beta-Rb2C2O4: calculated and measured properties

Volume
- experiment: 16.09 Å³/atom (diffraction)
- calculated, r2SCAN+D3(BJ): 15.75 Å³/atom
- calculated, DFT (r2SCAN): 16.05 Å³/atom
- calculated, r2SCAN+rVV10: 15.58 Å³/atom
- calculated, SevenNet-0+D3(BJ) (machine-learned potential): 16.2 Å³/atom
- calculated, hybrid DFT (HSE06): 16.54 Å³/atom
- calculated, DFT (PBEsol): 15.9 Å³/atom